First-principles data

1. fcc Ir in Fm-3m: PBEsol elastic stiffness coefficient c44 285.5 GPa, ν (Hill average) 0.243, longitudinal wave velocity of the polycrystalline aggregate 5.616 km s⁻¹, vt (polycrystal) 3.273 km s⁻¹, Debye temperature from elastic wave velocities 447.6 K [experimental value: C44 = 256 GPa (single crystal, 300 K), Poisson's ratio = 0.26 (fcc, 298 K, annealed), longitudinal speed of sound = 5380 m/s, or 5.38 km/s (fcc, 293 K), transverse speed of sound = 3.145 km/s (298 K, quasi-isotropic), Debye temperature = 420 K (low-temperature value)]